compound, symmetry, case, method, remark, result, experiment
La₃Hg₂Sn₄, "C2/m, #12", -, DFT (PBEsol), -, wavenumber of the lowest-lying optical phonon at the Brillouin zone centre (negative if imaginary) 47.78 cm-1, -
Cd₃Y₃RhCuZn, "P6̄2c, #190", -, MACE-MPA-0 (machine-learned potential), -, elastic stiffness coefficient c44 44.65 GPa; ν_VRH 0.324; vL (polycrystal) 3.889 km/s; aggregate shear-wave velocity VS 1.986 km/s; Debye characteristic temperature from elastic data 238.0 K, -
AlPGeS, "P3m1, #156", -, LDA+SOC, -, calculated minimum vertical band gap 1.612 eV, -
Pd₂Ni, "P3̄m1, #164", -, r2SCAN meta-GGA, -, ρ 10.84 g cm⁻³; average nearest-neighbor distance ⟨dNN⟩ 2.582 Å; lattice parameter a 2.732 Å; c-axis length 6.435 Å; Pd-site bond length averaged over the 12 nearest neighbours 2.718 Å, -
ScTi3Bi2P2, P3m1, -, PET-MAD-S 1.6 (machine-learned potential), -, elastic stiffness coefficient c44 80.56 GPa; ν_VRH 0.245; vL (polycrystal) 4.956 km/s; aggregate shear-wave velocity VS 2.881 km/s; Debye characteristic temperature from elastic data 353.3 K, -
Ag₇Sn, "Fmmm, #69", -, rMS-RPBEl, -, average volume per atom 17.9 Å³ per atom, -
HfZr₂Pt₄Bi₄, "I4̄2m, #121", +1.12% [100]/[001] shear strain, HSE06 hybrid DFT, doubtful: two programs disagree under PBEsol, calculated minimum vertical band gap 1.121 eV, -
Y5HfN6, C2/m, at 10 GPa, HSE12s, -, average volume per atom 13.2 Å³ per atom, -
UIn₃, "Pm3̄m, #221", -, HISS, not the ground state, average volume per atom 25.2 Å³ per atom, volume = 24.35 Å³/atom (diffraction)
Mg2Cd5STe6, Cm, -, PET-OMAD-S (machine-learned potential), without LO-TO splitting, maximum zone-center phonon frequency (no LO-TO splitting) 324 cm-1, -
C14 TaCo₂, -, +1% (0001) biaxial strain, r2SCAN meta-GGA, -, lattice parameter a 4.758 Å; c-axis length 7.651 Å; ρ 13.23 g cm⁻³; average nearest-neighbor distance ⟨dNN⟩ 2.494 Å; minimum first-shell coordination distance d_min of Co 2.358 Å; maximum distance from Co to its first-shell neighbors 2.390 Å, "unstrained TaCo2 (α, MgZn2 type, P63/mmc): a = 4.797, c = 7.827 Å (X-ray diffraction), density = 12.73 g/cm³ (X-ray density, X-ray diffraction)"
calcium astatide, "P3̄m1, #164", +3% biaxial (0001) strain at constant perpendicular cell length, HSE06+D3, -, "calculated minimum vertical band gap 3.761 eV; hole conductivity effective mass (directional harmonic mean) 0.692 m_0; total energy per atom referenced to zero strain 7.594 meV/atom; average in-plane normal stress (+ tensile, − compressive) 0.884 GPa", -
LiCa₂RuO₆, "I4/m, #87", "+1.6% strain along [110], no Poisson relaxation", DFT (PBEsol), -, magnetization M 0.07 μB/atom, -
ScSiTe₃, "P3̄1m, #162", -, HSE06+D3, -, average volume per atom 30.9 Å³ per atom, -
CoNiPd₂, "P6̄m2, #187", -, DFT (PBEsol), -, Debye characteristic temperature from elastic data 383.0 K, -
Sr₂MoAgO₆, "C2/m, #12", -, r2SCAN meta-GGA, -, E_form -2.26 eV per atom, -
LaAu₅, "F4̄3m, #216", -, DFT (PBEsol), -, ν_VRH 0.394; vL (polycrystal) 3.330 km/s; aggregate shear-wave velocity VS 1.391 km/s; Debye characteristic temperature from elastic data 173.4 K, -
ordered CuIn₀.₅Al₀.₅S₁.₅Te₀.₂₅Se₀.₂₅, "P1, #1", -, MACE-MPA-0 (machine-learned potential), -, average volume per atom 21.8 Å³ per atom, -
Pt₃Ni₅, "R3̄m, #166", under an applied pressure of 2.5 GPa, EAM (force field), -, average volume per atom 12.0 Å³ per atom, -
ordered ScP₀.₅As₀.₅, "P6₃/mmc, #194", -, DFT (PBEsol), -, density of electronic states g(E) within roughly 0.2 eV on either side of the Fermi level 0.175 states/eV per atom; Hill shear modulus 61.29 GPa; Hill Young's modulus EH 152.1 GPa; elastic stiffness coefficient c11 157.8 GPa; elastic stiffness coefficient c12 58.48 GPa; elastic stiffness coefficient c13 66.82 GPa, -
Fe3CoNi12, P4/mmm, -, HSE06 hybrid DFT, -, calculated band-gap energy 0.00 eV, -
IrCo₈, "I4/mmm, #139", under an applied pressure of 12 GPa, PBEsol+DMFT, -, long-time d-shell moment in the paramagnet (maximum over sites) 0.498 Bohr magnetons; largest instantaneous d-shell magnetic moment 1.549 Bohr magnetons; m*/m_band 1.774, -
MoCrIr₆, "P4/mmm, #123", -4.5% strain applied along the [100] axis, DFT (PBEsol), -, c-axis length 3.886 Å; ρ 19.92 g cm⁻³; average nearest-neighbor distance ⟨dNN⟩ 2.572 Å; minimum first-shell coordination distance d_min of Mo 2.579 Å; maximum distance from Mo to its first-shell neighbors 2.707 Å; mean transverse strain ε_trans 1.009 %, -
Zr₂Hf₂PtSe₁₀, "P3m1, #156", +1.5% strain applied along the [112̄0] axis, HSE12s, -, calculated minimum vertical band gap 1.371 eV, -
arsenic trichloride, "R3̄, #148", under an applied pressure of 8 GPa, HSE06+D3, -, calculated band-gap energy 4.04 eV, -
HfV₃O₆, "R3̄, #148", -0.8% (0001) biaxial strain, r2SCAN meta-GGA, -, calculated minimum vertical band gap 1.426 eV, -
RbInBiH, P3m1, -, r2SCAN+rVV10, doubtful: the gap is so narrow that the bands may be inverted, hole conductivity effective mass (directional harmonic mean) 0.068 m_0, -
Bi3S3O2, I4/mmm, at 3 GPa, HSE06+D3, -, lattice parameter a 3.884 Å; c-axis length 41.62 Å; ρ 7.988 g cm⁻³; average nearest-neighbor distance ⟨dNN⟩ 2.375 Å; minimum first-shell coordination distance d_min of O 2.313 Å; maximum distance from O to its first-shell neighbors 2.314 Å, "Bi3S3O2 (I4/mmm) at ambient pressure: a = 3.967, c = 41.285 Å (diffraction)"
Ba₃SrNb₂O₉, "P6₃/mmc, #194", -, r2SCAN meta-GGA, -, lattice parameter a 6.022 Å; c-axis length 15.90 Å; ρ 5.518 g cm⁻³; average nearest-neighbor distance ⟨dNN⟩ 2.158 Å; minimum first-shell coordination distance d_min of Nb 1.876 Å; maximum distance from Nb to its first-shell neighbors 1.876 Å, "a = 6.064, c = 15.38 Å (diffraction)"
SrPtAs₂, "Cmcm, #63", -, PET-OMat-S (machine-learned potential), without LO-TO splitting, maximum zone-center phonon frequency (no LO-TO splitting) 232 cm-1, -
SrZrFe4Ge4, C2/m, no spin, SCAN, doubtful: it includes the strain energy of another functional's geometry, energy difference E − E(FM start) 567.1 meV per Fe atom, -
MgCuInTe₃, "Cm, #8", -, DFT-LDA, -, electron effective mass m* 0.07 m_0, -